Calculated properties

Al4 Cu1 Ga1 O8 (F-43m), Mg_Al, on 1 of 8 sublattice sites by LDA -> unit-cell parameter a 8.033 angstrom, average distance from the impurity site to the 6 nearest atoms 2.018 angstrom, per-atom volume change ΔV/V0 0.792 %
Mg3 O7 Zn4 (Cm) by PBEsol -> unit-cell parameter a 13.97 angstrom, cell parameter along the b axis 3.238 angstrom, length of lattice vector c 7.907 angstrom, conventional unit-cell parameter β 111.9 °
xenotime-type LuAsO4, Mo_As, on 1 of 8 sublattice sites by PBEsol -> unit-cell parameter a 6.971 angstrom, length of lattice vector c 6.260 angstrom, average distance from the impurity site to the 4 nearest atoms 1.819 angstrom, per-atom volume change ΔV/V0 1.031 %
Pt1 S1 Se1 (P3m1), Cr_Pt, on 1 of 9 sublattice sites by rev-vdW-DF2 -> unit-cell parameter a 3.666 angstrom, length of lattice vector c 4.949 angstrom, average distance from the impurity site to the 6 nearest atoms 2.441 angstrom, per-atom volume change ΔV/V0 -0.173 %
Co2 In1 Zr2 (P4/mbm) by PBE -> unit-cell parameter a 7.207 angstrom, length of lattice vector c 3.292 angstrom [lab value: a = 7.205, c = 3.316 Å (powder, X-ray diffraction)]
lautite (CuAsS) by PBEsol -> unit-cell parameter a 11.26 angstrom, cell parameter along the b axis 3.758 angstrom, length of lattice vector c 5.368 angstrom [lab value: a = 11.356, b = 3.754, c = 5.453 Å (diffraction, on the paper's own axes)]
S1 Se1 Sn1 (Pm) by r2SCAN+D3(BJ) -> unit-cell parameter a 6.115 angstrom, cell parameter along the b axis 3.745 angstrom, length of lattice vector c 12.95 angstrom, theoretical density 5.146 g/cm^3, mean nearest-neighbour distance 2.614 angstrom, conventional unit-cell parameter β 90.11 °
D03 Cu3Al (Fm-3m), Co substituting for Cu (next to 4 Al and 4 Cu), 1 in 24 by LDA -> unit-cell parameter a 5.685 angstrom, average distance from the impurity site to the 8 nearest atoms 2.440 angstrom, per-atom volume change ΔV/V0 -0.430 %
Nb1 O4 V1 (P2_1/c) by PBEsol -> unit-cell parameter a 5.527 angstrom, cell parameter along the b axis 4.702 angstrom, length of lattice vector c 5.538 angstrom
Co1 Li1 N2 Sr2 (P4_2/mnm), Mg_Li, on 1 of 4 sublattice sites by PBE -> unit-cell parameter a 5.404 angstrom, length of lattice vector c 7.413 angstrom, average distance from the impurity site to the 2 nearest atoms 2.034 angstrom, per-atom volume change ΔV/V0 1.292 %
Ba1 O1 S1 Zn1 (Cmcm) by PBEsol -> unit-cell parameter a 3.922 angstrom, cell parameter along the b axis 12.80 angstrom, length of lattice vector c 6.071 angstrom, theoretical density 5.464 g/cm^3, mean nearest-neighbour distance 2.274 angstrom, shortest nearest-neighbor distance 1.978 angstrom [lab value: a = 3.962, b = 12.854, c = 6.117 Å (240 K, diffraction, on the paper's own axes)]
CsCl-type CsAu (Pm-3m) by r²SCAN -> unit-cell parameter a 4.280 angstrom, theoretical density 6.985 g/cm^3, mean nearest-neighbour distance 3.707 angstrom, average distance between Cs and its 8 nearest neighbours 3.707 angstrom [lab value: a = 4.258 Å (single crystal, single-crystal structure refinement), density = 7.065 g/cm³ (CsCl type)]
C2 Ge1 Si3 (Pmm2), In_Si (site 2 of 4), on 1 of 12 sublattice sites by PBEsol -> unit-cell parameter a 3.113 angstrom, cell parameter along the b axis 10.79 angstrom, length of lattice vector c 4.832 angstrom, average distance from the impurity site to the 2 nearest atoms 2.321 angstrom, per-atom volume change ΔV/V0 3.089 %
Re1 S1 Se1, nanosheet by PBEsol -> unit-cell parameter a 3.075 angstrom, mean nearest-neighbour distance 2.430 angstrom, vertical distance between the top and bottom atoms 3.425 angstrom, average distance between Re and its 6 nearest neighbours 2.470 angstrom
Mg1 O4 Zn3 (Cm), N_O (site 1 of 4), -2.4% biaxial strain in the (11-20) plane, 1/16 doping by PBEsol -> unit-cell parameter a 5.488 angstrom, cell parameter along the b axis 3.357 angstrom, length of lattice vector c 10.10 angstrom, average distance from the impurity site to the 4 nearest atoms 1.982 angstrom, per-atom volume change ΔV/V0 0.586 %
Mo1 S4 Ta1 (P-6m2), Nb_Ta, on 1 of 4 sublattice sites by PBE+D3(BJ) -> unit-cell parameter a 3.226 angstrom, length of lattice vector c 11.99 angstrom, average distance from the impurity site to the 6 nearest atoms 2.453 angstrom, per-atom volume change ΔV/V0 -0.158 %
Co3 Ni1 Si8 (Cmmm), Ge_Si (next to 2 Co and 2 Ni), dopant: Ge, 3.12% by PBEsol -> unit-cell parameter a 7.537 angstrom, cell parameter along the b axis 10.65 angstrom, length of lattice vector c 3.773 angstrom, average distance from the impurity site to the 4 nearest atoms 2.345 angstrom, per-atom volume change ΔV/V0 0.480 %
In3NPSb (P3m1) by PBEsol -> unit-cell parameter a 4.034 angstrom, length of lattice vector c 10.41 angstrom, theoretical density 5.787 g/cm^3, mean nearest-neighbour distance 2.398 angstrom, shortest nearest-neighbor distance 2.129 angstrom
N5 Nb3 Ta2 (C2) by r²SCAN -> unit-cell parameter a 10.56 angstrom, cell parameter along the b axis 5.103 angstrom, length of lattice vector c 4.124 angstrom, conventional unit-cell parameter β 102.6 °
C1 N2 Ta3 (Imm2) by PBEsol -> unit-cell parameter a 2.961 angstrom, cell parameter along the b axis 5.722 angstrom, length of lattice vector c 15.37 angstrom
S1 Se1 Tl1 Yb1 (R3m) by PBE -> unit-cell parameter a 4.179 angstrom, length of lattice vector c 20.76 angstrom, theoretical density 7.752 g/cm^3, mean nearest-neighbour distance 2.904 angstrom, shortest nearest-neighbor distance 2.798 angstrom
O4 Ti1 Zn2 (P4_122), Ga_Zn (4-fold site), on 1 of 8 sublattice sites by PBE -> unit-cell parameter a 6.066 angstrom, length of lattice vector c 8.501 angstrom, average distance from the impurity site to the 4 nearest atoms 1.908 angstrom, per-atom volume change ΔV/V0 -0.341 %
CsRb3 (Fm-3m), K substituting for Cs, 1 in 8 by PBEsol -> unit-cell parameter a 11.29 angstrom, average distance from the impurity site to the 8 nearest atoms 4.746 angstrom, per-atom volume change ΔV/V0 -1.106 %
As1 Ga1 In1 Sb1 (R3m), Cd_In, on 1 of 7 sublattice sites by r²SCAN -> unit-cell parameter a 4.286 angstrom, length of lattice vector c 21.64 angstrom, average distance from the impurity site to the 4 nearest atoms 2.704 angstrom, per-atom volume change ΔV/V0 -0.870 %
Li2 Pt1 Sb1 (F-43m) by PBE -> unit-cell parameter a 6.356 angstrom, theoretical density 8.557 g/cm^3, mean nearest-neighbour distance 2.752 angstrom, shortest nearest-neighbor distance 2.752 angstrom
WReO6 (P4/mmm) by PBEsol -> unit-cell parameter a 3.787 angstrom, length of lattice vector c 7.577 angstrom
WCrS2Se2 (P3m1), As substituting for S (next to 3 Cr), 1 in 8 by rev-vdW-DF2 -> unit-cell parameter a 3.197 angstrom, length of lattice vector c 12.44 angstrom, average distance from the impurity site to the 3 nearest atoms 2.445 angstrom, per-atom volume change ΔV/V0 -0.095 %
As5 Ga3 In2 (R3m), Bi_As (site 3 of 5), dopant: Bi, 6.67% by PBEsol -> unit-cell parameter a 4.151 angstrom, length of lattice vector c 51.15 angstrom, average distance from the impurity site to the 4 nearest atoms 2.749 angstrom, per-atom volume change ΔV/V0 2.203 %
Mg1 Ru1 Sn4 (I4/mcm), Cd_Mg, on 1 of 4 sublattice sites by PBE -> unit-cell parameter a 6.867 angstrom, length of lattice vector c 11.41 angstrom, average distance from the impurity site to the 10 nearest atoms 3.033 angstrom, per-atom volume change ΔV/V0 0.784 %
Pb4S2SeTe (R3m) by PBE -> unit-cell parameter a 4.381 angstrom, length of lattice vector c 42.97 angstrom
ZrMo2 (I41/amd), Sc substituting for Zr, under -0.8% of biaxial strain in the (001) plane, 12.5% Sc by PBEsol -> unit-cell parameter a 5.282 angstrom
Mg1 Se2 Zn1 (P4/mmm), As_Se (next to 4 Mg and 2 Zn), on 1 of 16 sublattice sites by PBE -> unit-cell parameter a 3.853 angstrom, length of lattice vector c 5.436 angstrom, average distance from the impurity site to the 6 nearest atoms 2.706 angstrom, per-atom volume change ΔV/V0 0.054 %